Computed values

formula & symmetry & method & remark & formation enthalpy [eV atom⁻¹] & measured \\
\hline
ZrNbC2 & P-3m1 & r2SCAN meta-GGA & - & -0.42 & - \\
WVN2 & P-6m2 & DFT-LDA & - & -1.17 & - \\
VZrN2 & R-3m & PET-OMAD-S (machine-learned potential) & - & -1.49 & - \\
L12 SnNi3 & Pm-3m & r2SCAN meta-GGA & doubtful: it includes the strain energy of another functional's geometry & -0.13 & SnNi3 (LT, P63/mmc): formation enthalpy -93.8 kJ/mol (298 K) \\
Ti3SiRu4 & Im-3m & PET-OMAD-S (machine-learned potential) & - & -0.82 & - \\
Pt7Li & Fm-3m & r2SCAN meta-GGA & - & -0.28 & - \\
fluorite-type PtAl2 & Fm-3m & DFT (PBEsol) & - & -0.87 & formation enthalpy -252 kJ/mol (quoted from the de Boer and Pretorius compilations) \\
Sc2BC2 & I4/mmm & DFT (PBEsol) & - & -0.62 & - \\
VNbCN & R3m & PW91 & doubtful: it includes the strain energy of another functional's geometry & -0.90 & - \\
chalcopyrite TlCuS2 & - & PET-OMAD-S (machine-learned potential) & - & -0.26 & formation enthalpy -93.59 kJ/mol (298 K, EMF with Cu4RbCl3I2 solid electrolyte) \\
AlCuIr2 & P3m1 & PET-OMat-S (machine-learned potential) & - & -0.14 & - \\
anti-CdI2-type Ta2C & - & r2SCAN meta-GGA & - & -0.73 & formation enthalpy -208.4 kJ/mol (298.15 K) \\
Mo2PbSrO8 & I-4 & DFT (PBEsol) & - & -2.26 & - \\
BGaP2 & R3m & DFT (PBEsol) & - & -0.16 & - \\
Zr2CB & P-3m1 & DFT (PBEsol) & - & -0.60 & - \\
ZnTe & R3m & DFT (PBEsol) & - & -0.39 & ZnTe (F-43m): formation enthalpy -28.1 kcal/mol (298 K) \\
A15 SnZr3 & - & r2SCAN meta-GGA & - & -0.41 & - \\
rock-salt HgS & - & LAK & doubtful: it includes the strain energy of another functional's geometry & 0.20 & HgS (α, P3121): formation enthalpy -58 kJ/mol \\
fluorite-type Ga2Au & - & revPBE & - & -0.20 & - \\
RbInSe2 & R-3m & DFT (PBEsol) & - & -0.83 & - \\
CuRhRuNb & P4mm & vdW-DF2 & doubtful: it includes the strain energy of another functional's geometry & -0.14 & - \\
ordered In0.5Ga0.5Sb0.5P1.5 & P3m1 & r2SCAN meta-GGA & - & -0.01 & - \\
In2Ca & P63/mmc & DFT (PBEsol) & - & -0.51 & - \\
ScLaO3 & P-6m2 & DFT (PBEsol) & - & -3.29 & - \\
Al2Li3 & R-3m & DFT (PBE) & - & -0.19 & - \\
TiHf2N3 & P-3m1 & DFT-LDA & - & -2.23 & - \\
TiSiC2 & P-4m2 & BLYP & - & -0.20 & - \\
ordered Si0.5Ge0.5 & P-6m2 & r2SCAN meta-GGA & - & 0.03 & - \\
Ru3Al2Ti & P4/mmm & r2SCAN meta-GGA & - & -0.79 & - \\
Pb3BaF8 & Pm-3m & DFT (PBEsol) & - & -2.75 & - \\
ordered Sn0.25Si0.75 & P-4m2 & optB88-vdW & - & 0.13 & - \\
Ti2HfCN2 & I4/mmm & vdW-DF-C09 & doubtful: it includes the strain energy of another functional's geometry & -1.79 & - \\